Computed values

At the LDA level, inyoite (CaB3O3(OH)5·4H2O) shows a lattice parameter a of 7.988 angstrom, a unit-cell parameter b of 11.686 angstrom, a unit cell dimension c of 10.240 angstrom and a lattice angle β of 114.84 °.

At the PBE0 level, C in Fd-3m (on the r2SCAN structure) shows a calculated band gap of 6.0 eV. Measurements on it find a band gap of 5.47 eV (diamond, undoped).

According to B3LYP, mullite-type Bi2Fe4O9 has a cell volume per atom of 14 Å^3/atom. Experiment gives it a volume of 13.43 Å³/atom (diffraction).

According to r²SCANh, fluorite-type strontium difluoride has a calculated band gap of 8.6 eV.

According to PBE0, tungsten(IV) chloride (WCl4) in C2/m, monoclinic has a magnetic moment of 0.0 μ_B/atom.

According to r²SCAN0, Li2WO4 in R-3 has a cell volume per atom of 13 Å^3/atom. Experiment gives Li2WO4 (R-3) a volume of 13.61 Å³/atom (diffraction).

At the vdW-DF2 level, Cu2ZnSiS4 in Pmn21 shows a calculated band gap of 0.8 eV. When Cu2ZnSiS4 (Pmn21) is measured, the optical gap is 3.25 eV (orthorhombic wurtz-stannite, optical band edge).

According to r²SCAN0, perovskite potassium trifluoromagnesate has a calculated min. direct gap of 11.42 eV.

According to HISS, copper zinc tin selenide (Cu2ZnSnSe4) in I-42m, tetragonal (on the r2SCAN structure) has a calculated band gap of 1.0 eV. Experimentally, Cu2ZnSnSe4 (I-4) has a band gap of 1.0 eV.

At the AM05 level, orthorhombic LaGaO3 in Pnma shows a K0 of 169 GPa. Experimentally, it has a bulk modulus of 172 GPa (isothermal equation of state from diffraction to 2.2 GPa).

At the vdW-DF3-opt2 level, Zr3Al in Pm-3m shows a cell volume per atom of 21 Å^3/atom. When it is measured, the volume is 21.18 Å³/atom (diffraction).

According to PBE+D3, CoSb2O6 in P42/mnm (remark: D3 may have made this false) has a formation energy per atom of -1.3 eV per atom.

At the PBE0 level, cubic perovskite barium zirconium oxide (remark: the highest polar mode's) shows a zone-center TO phonon frequency of 498 cm-1.

According to r²SCAN+U, BaMnO3 in P63mc has a μ_spin(Mn) of 2.54 μB. As measured, BaMnO3 (hexagonal, P63/mmc) has an ordered moment of 3 μB (for Mn, 1.8 K).

At the G0W0@r²SCAN, plus r²SCAN's shift by spin-orbit coupling level, orthorhombic barium dibromide (on the r2SCAN+rVV10 structure) shows a calculated band gap of 6.6 eV.

According to BEEF-vdW, RbAg2SbS4 in P3221 (remark: it relaxed far from the starting structure) has a calculated band gap of 1.1 eV.

At the optB86b-vdW level, bismuth copper selenium oxide (BiCuOSe) in P4/nmm, tetragonal shows a formation energy per atom of -0.7 eV per atom.

According to B3LYP, eulytite (bismuth orthosilicate) has a calculated band gap of 5.7 eV. Measurements on it find an optical gap of 4.35 eV (single crystal, transmission cut-off wavelength).

According to PBE+D3, Sc3CrO6 in R-3, rhombohedral (remark: without LO-TO splitting) has a highest phonon wavenumber at q = 0 (without LO–TO splitting) of 677 cm-1.

At the vdW-DF-cx level, zircon-type gadolinium orthovanadate shows a shear modulus (isotropic average) of 45.7 GPa, an E_iso of 123 GPa, a Poisson's ratio (polycrystalline average) of 0.343, an elastic stiffness coefficient c11 of 235 GPa, an elastic stiffness coefficient c12 of 45.8 GPa and an elastic stiffness coefficient c13 of 82.6 GPa.

At the vdW-DF3-opt2 level, CsCl-type TmCd shows a K0 of 67 GPa.

According to r²SCAN+D4, perovskite rubidium trifluoromanganate has a calculated band gap of 3.7 eV.

According to BEEF-vdW, pyrite-type RuS2 in Pa-3 has a cell volume per atom of 15 Å^3/atom. As measured, RuS2 (Pa-3) has a volume of 14.72 Å³/atom (diffraction).

At the optB88-vdW level, millerite (nickel sulphide) in R3m, rhombohedral shows a formation energy per atom of -0.4 eV per atom. Experimentally, it has a formation enthalpy of -82 kJ/mol (millerite, 298.15 K).

At the HSEsol level, 3C-carborundum in F-43m, cubic shows a zone-center TO phonon frequency of 818 cm-1. Measurements on it find a zone-centre TO phonon of 796.2 cm⁻¹ (3C, single crystal, 298 K, zero-pressure value of fit to pressure-dependent data, Raman scattering).

At the PBEsol level, AgI in F-43m (on the r2SCAN+rVV10 structure) (remark: on the structure from r²SCAN+rVV10) shows an optical dielectric constant of 5.47. Experimentally, AgI (F-43m) has an electronic permittivity of 4.9 (zincblende).

According to revTPSS, zinc-blende GaP in F-43m has a zone-center TO phonon frequency of 348 cm-1. In experiments on it, the zone-centre TO phonon is 367 cm⁻¹ (given as lowest phonon mode).

According to r²SCANh, chalcopyrite copper gallium ditelluride in I-42d, tetragonal (on the r2SCAN+rVV10 structure) has a calculated band gap of 1.4 eV. When CuGaTe2 (I-42d) is measured, the band gap is 1.23 eV (chalcopyrite).

According to RPBE, rock-salt potassium bromide in Fm-3m, cubic has an optical dielectric constant of 2.34. Experimentally, it has an electronic permittivity of 2.3.

According to RPBE, Ag2Nb(S2)(P2S6) in Pnma, orthorhombic (remark: it relaxed far from the starting structure) has a cell volume per atom of 27 Å^3/atom. Experiment gives it a volume of 20.92 Å³/atom (diffraction).

According to revTPSS, hawleyite (cadmium monosulfide) has a cell volume per atom of 26 Å^3/atom. Experimentally, CdS (F-43m) has a volume of 24.81 Å³/atom (diffraction).

According to BEEF-vdW, Y5Si3 in P6_3/mcm, hexagonal has a cell volume per atom of 25 Å^3/atom.